{"compound": "Ag3 Cu1 Zn1", "space_group": "Cm", "method": "PBEsol", "D(E) averaged from about 0.4 eV below to about 0.4 eV above EF [states/eV per atom]": 0.273}
{"compound": "AlGaSnBi2", "space_group": "P42/mmc", "method": "r2SCAN", "D(E) averaged from about 0.4 eV below to about 0.4 eV above EF [states/eV per atom]": 0.471}
{"compound": "C3 Ta1 Ti3", "space_group": "Cmcm", "system": "-1.6% biaxial strain in the (010) plane", "method": "HSEsol+SOC", "D(E) averaged from about 0.4 eV below to about 0.4 eV above EF [states/eV per atom]": 0.271}
{"compound": "Al1 Sn1 V6", "space_group": "P-3", "method": "r2SCAN+D3(BJ)-ATM", "D(E) averaged from about 0.4 eV below to about 0.4 eV above EF [states/eV per atom]": 1.215, "total energy with respect to the Pm-3-ordered phase [meV per atom]": -19.43}
{"compound": "Ag9 Ni1 Ta2", "space_group": "P4/mmm", "method": "PBEsol", "D(E) averaged from about 0.4 eV below to about 0.4 eV above EF [states/eV per atom]": 1.061, "spin polarization around the Fermi energy [%]": 1.19}
{"compound": "C6 V1 Zr5", "space_group": "C2/m", "system": "on the lattice of HfZr5C6", "method": "HSE06", "D(E) averaged from about 0.4 eV below to about 0.4 eV above EF [states/eV per atom]": 0.185}
{"compound": "Cu3 Mo1 Ni3 Ru1", "space_group": "Amm2", "method": "PBEsol", "D(E) averaged from about 0.4 eV below to about 0.4 eV above EF [states/eV per atom]": 1.062, "spin polarization around the Fermi energy [%]": -7.38, "highest spin moment of any atom [μB]": 0.621, "total energy with respect to the Pmm2-ordered phase [meV per atom]": -21.76}
{"compound": "InAs4Al2N7", "space_group": "R3m", "method": "r2SCAN", "D(E) averaged from about 0.4 eV below to about 0.4 eV above EF [states/eV per atom]": 0.190}
{"compound": "Co4 Cu1 Rh1 Ti2", "space_group": "P4/mmm", "method": "PBEsol", "D(E) averaged from about 0.4 eV below to about 0.4 eV above EF [states/eV per atom]": 1.035, "spin polarization around the Fermi energy [%]": -19.95, "highest spin moment of any atom [μB]": 0.650}
{"compound": "MnGaSn", "space_group": "I4/mmm", "system": "no spin", "method": "optB86b-vdW", "D(E) averaged from about 0.4 eV below to about 0.4 eV above EF [states/eV per atom]": 1.110}
{"compound": "C6 Hf1 Mo2 Ta4 Zr1", "space_group": "Pm", "system": "+0.75% biaxial strain in the (010) plane", "method": "r2SCAN", "D(E) averaged from about 0.4 eV below to about 0.4 eV above EF [states/eV per atom]": 0.264, "E_strain [meV per atom]": 2.491, "average of the two in-plane principal stresses (tension taken as positive) [GPa]": 4.239}
{"compound": "Mo2 Nb1 S8 Ti1", "space_group": "P-6m2", "system": "on the lattice of ZrNbMo2S8", "method": "GFN1-xTB (tight binding)", "D(E) averaged from about 0.4 eV below to about 0.4 eV above EF [states/eV per atom]": 0.394}
{"compound": "GaB2N3", "space_group": "P-6m2", "system": "on the lattice of AlB2N3", "method": "SCAN+rVV10", "D(E) averaged from about 0.4 eV below to about 0.4 eV above EF [states/eV per atom]": 0.162}
{"compound": "La2MnPt3As4", "space_group": "P-4m2", "system": "spins ferromagnetic", "method": "LAK", "D(E) averaged from about 0.4 eV below to about 0.4 eV above EF [states/eV per atom]": 0.326, "spin polarization around the Fermi energy [%]": -9.67, "highest spin moment of any atom [μB]": 4.007}
{"compound": "Hg5 Te7 Zn2", "space_group": "R-3m", "method": "WC", "remark": "doubtful", "D(E) averaged from about 0.4 eV below to about 0.4 eV above EF [states/eV per atom]": 0.468}
{"compound": "Nb4 S6 Se1 Te1", "space_group": "Pm", "method": "vdW-DF2", "D(E) averaged from about 0.4 eV below to about 0.4 eV above EF [states/eV per atom]": 0.708}
{"compound": "S8 Se2 Sn4 Ta1", "space_group": "P3m1", "method": "rev-vdW-DF2", "D(E) averaged from about 0.4 eV below to about 0.4 eV above EF [states/eV per atom]": 0.188}
{"compound": "Mo1 Nb12 W3", "space_group": "I4/mmm", "method": "N12", "D(E) averaged from about 0.4 eV below to about 0.4 eV above EF [states/eV per atom]": 1.149}
{"compound": "Ge1 Ni4 Si3 Ti4", "space_group": "Pm", "method": "LDA", "D(E) averaged from about 0.4 eV below to about 0.4 eV above EF [states/eV per atom]": 0.536}
{"compound": "Ge1 Ru2 Si1", "space_group": "P-3m1", "method": "optPBE-vdW", "D(E) averaged from about 0.4 eV below to about 0.4 eV above EF [states/eV per atom]": 0.251}
{"compound": "Mn2 U1", "space_group": "Cmcm", "method": "LDA", "D(E) averaged from about 0.4 eV below to about 0.4 eV above EF [states/eV per atom]": 1.564}
{"compound": "Ga5 Sn1 Sr5", "space_group": "P-6m2", "method": "PBEsol", "D(E) averaged from about 0.4 eV below to about 0.4 eV above EF [states/eV per atom]": 0.371}
{"compound": "Ba2AgB2Se6", "space_group": "C2/m", "method": "HSE06", "D(E) averaged from about 0.4 eV below to about 0.4 eV above EF [states/eV per atom]": 0.102}
{"compound": "Ge1 Hf3 Si1 Ta1", "space_group": "Aem2", "method": "vdW-DF3-opt2", "D(E) averaged from about 0.4 eV below to about 0.4 eV above EF [states/eV per atom]": 0.422}
{"compound": "SFWO (Sr2FeWO6)", "space_group": "Fm-3m", "system": "spins ferromagnetic", "method": "LDA+U", "D(E) averaged from about 0.4 eV below to about 0.4 eV above EF [states/eV per atom]": 0.163, "spin polarization around the Fermi energy [%]": -89.32, "highest spin moment of any atom [μB]": 3.913, "measured": "Sr2FeWO6 (P21/c): ordered moment 3.86 μB (for Fe, 10 K, neutron powder diffraction)"}
{"compound": "Cu6 Lu1 Se8", "space_group": "Fm-3m", "method": "r2SCAN", "D(E) averaged from about 0.4 eV below to about 0.4 eV above EF [states/eV per atom]": 0.328, "Hill-averaged shear modulus GH [GPa]": 13.34, "modulus of elasticity (Hill average) [GPa]": 37.21, "stiffness matrix element C11 [GPa]": 81.26, "stiffness matrix element C12 [GPa]": 47.87, "stiffness matrix element C44 [GPa]": 11.47}
{"compound": "IrCo6Ti5", "space_group": "Cmmm", "system": "on the lattice of IrCo6Ni5", "method": "r2SCAN+rVV10", "D(E) averaged from about 0.4 eV below to about 0.4 eV above EF [states/eV per atom]": 1.031}
{"compound": "WCu3", "space_group": "I4/mmm", "method": "WC", "D(E) averaged from about 0.4 eV below to about 0.4 eV above EF [states/eV per atom]": 0.608}
{"compound": "CTe2", "space_group": "Ibam", "system": "at 6 GPa", "method": "HISS", "D(E) averaged from about 0.4 eV below to about 0.4 eV above EF [states/eV per atom]": 0.283}
{"compound": "LuSe5", "space_group": "Cmcm", "system": "at 3 GPa", "method": "r2SCAN+D3(BJ)", "D(E) averaged from about 0.4 eV below to about 0.4 eV above EF [states/eV per atom]": 0.428}
{"compound": "Fe6C3N2", "space_group": "R-3m", "method": "AM05", "D(E) averaged from about 0.4 eV below to about 0.4 eV above EF [states/eV per atom]": 0.892}
{"compound": "C5 Ti2 W1 Zr2", "space_group": "R-3m", "system": "at 16 GPa", "method": "vdW-DF3-opt1", "D(E) averaged from about 0.4 eV below to about 0.4 eV above EF [states/eV per atom]": 0.254}